Mg2Zn2As2Te (space group R-3m) by HSE06+D3 -> average volume per atom 19.9 A^3/atom
CsCl-type CoBe, spin polarization neglected by DFT-r2SCAN -> average volume per atom 8.5 A^3/atom [observed: CoBe (Pm-3m): volume = 8.85 Å³/atom (diffraction)]
Ti₂SiC MAX phase by DFT-r2SCAN -> average volume per atom 12.9 A^3/atom
AuGaF₈ (space group P1̄, No. 2) by r²SCAN+rVV10 -> average volume per atom 13.2 A^3/atom
KDySe₂ (space group R3̄m, No. 166) by DFT-HSE06 -> average volume per atom 29.1 A^3/atom
Cs₂PbSnTe₄ (space group P1̄, No. 2) by r²SCAN+rVV10 -> average volume per atom 44.2 A^3/atom
Rb2TeCl4 (space group I4/mmm) by r²SCAN+rVV10 -> average volume per atom 32.9 A^3/atom
La₂WO₆ (space group Ccce, No. 68) by DFT-r2SCAN -> average volume per atom 15.0 A^3/atom [observed: La2WO6 (Pmn21): volume = 15.04 Å³/atom (298 K, diffraction)]
LiTa(BO3)2 (space group R-3) by DFT-r2SCAN -> average volume per atom 9.8 A^3/atom
MgBe2F6 (space group P43212) by DFT-HSE06 -> average volume per atom 14.7 A^3/atom
Ti₂PSe₂ (space group R3̄m, No. 166) by DFT-r2SCAN -> average volume per atom 19.8 A^3/atom
TiWSbAs₃ (space group C2/m, No. 12) by DFT-r2SCAN -> average volume per atom 18.7 A^3/atom
SrCa2SiO5 (space group P21/c) by DFT-r2SCAN -> average volume per atom 13.8 A^3/atom
Cs₂NaLi₄SbTe₂ (space group R3m, No. 160) by HSE06+D3 -> average volume per atom 27.9 A^3/atom
Ba₂Ac₃As₂S₃ (space group I4/mmm, No. 139) by DFT-r2SCAN -> average volume per atom 32.2 A^3/atom
Mo₃NiSi₄ (space group R3, No. 146) by DFT-r2SCAN -> average volume per atom 13.6 A^3/atom
Cs2BeI4 (space group Pnma) by r²SCAN+rVV10 -> average volume per atom 42.7 A^3/atom
LaRu2Si2 (space group I4/mmm) by r²SCAN+rVV10 -> average volume per atom 17.7 A^3/atom
Rb₃Sc₇Zr₃S₁₅ (space group Cm, No. 8) by DFT-r2SCAN -> average volume per atom 23.5 A^3/atom
Fe₃Co (space group P4/mmm, No. 123) by DFT-r2SCAN -> average volume per atom 11.5 A^3/atom
Ti₃InB (space group Pm3̄m, No. 221) by DFT-r2SCAN -> average volume per atom 16.1 A^3/atom
BiPtO (space group P4/nmm, No. 129) by r²SCAN+rVV10 -> average volume per atom 17.9 A^3/atom
ThCN (space group C2/m, No. 12) by DFT-r2SCAN -> average volume per atom 17.0 A^3/atom
Sc₅CoGa₂ (space group Pbam, No. 55) by DFT-r2SCAN -> average volume per atom 19.5 A^3/atom
TmTi₃₁C₃₂ (space group Cm, No. 8) by DFT-r2SCAN -> average volume per atom 10.5 A^3/atom
RbBaHf₆N₉ (space group Imm2, No. 44) by DFT-r2SCAN -> average volume per atom 16.2 A^3/atom
Ba4Sr4Ca4H5F19 (space group P-42m) by DFT-HSE06 -> average volume per atom 16.6 A^3/atom
Cs₂InBTe₅ (space group Cc, No. 9) by r²SCAN+rVV10 -> average volume per atom 39.6 A^3/atom
Hf3SnSi4O16 (space group P-4m2) by DFT-r2SCAN -> average volume per atom 10.7 A^3/atom
Ti₅O₇N₂ (space group C2/m, No. 12) by DFT-HSE06 -> average volume per atom 11.3 A^3/atom
Zn₄GeS₆ (space group Cc, No. 9) by DFT-HSE06 -> average volume per atom 20.6 A^3/atom
Na₃C₂As (space group P3̄m1, No. 164) by DFT-r2SCAN -> average volume per atom 19.3 A^3/atom